DFT results

When Ga₃N₂Sb (Cm) is calculated with DFT-PBEsol, the volume is 16.0 Å³/atom.

We ran DFT-r2SCAN on Mg₄IrCu (I422) and found that its volume is 18.0 Å³/atom.

We ran DFT-HSE06 on HfTiBS (P6₃mc) and found that its volume is 14.5 Å³/atom.

When SrSeS (Cmcm) is calculated with rev-vdW-DF2, the volume is 26.8 Å³/atom.

When unstrained LaNbO4 (C2/c) is measured, the volume is 13.95 Å³/atom (diffraction). We ran DFT-r2SCAN on m-LaNbO₄ (uniaxially strained by -1.6% along [001]) and found that its volume is 13.9 Å³/atom.

We ran optB88-vdW on Al₃BN₂P₂ (P4̄m2) ((001) biaxial strain, ε = +2.4%) and found that its volume is 13.3 Å³/atom.

When Sr2Sn4TeS5 (C2) is calculated with DFT (LDA), the volume is 25.8 Å³/atom.

We ran HISS on SnCd₄Se₂Te₃ (R3m) and found that its volume is 26.4 Å³/atom.

We ran DFT-PBEsol on K3RbSr4Bi4 (I4mm) and found that its volume is 45.0 Å³/atom.

We ran DFT-PBEsol on BAl₄Sb₃As₂ (R3m) and found that its volume is 24.8 Å³/atom.

When B3P2Sb (P3m1) (-1% biaxial strain in the (0001) plane) is calculated with DFT-HSE06, the volume is 13.3 Å³/atom.

We ran PET-MAD-S 1.6 (machine-learned potential) on CaRu₂GeP (Fmm2) and found that its volume is 17.0 Å³/atom.

When TiNi5 (Cmmm) is calculated with DFT-HSE06, the volume is 11.1 Å³/atom.

When cubic CdO2 (Pa-3) (-3.6% biaxial strain in the (110) plane) is calculated with PET-OMAD-S (machine-learned potential), the volume is 12.1 Å³/atom.

We ran DFT-HSE06 on MgCd3S2Se2 (R3m) and found that its volume is 26.5 Å³/atom.

When Sr₂IrZn (R3m) is calculated with MS1, the volume is 32.9 Å³/atom.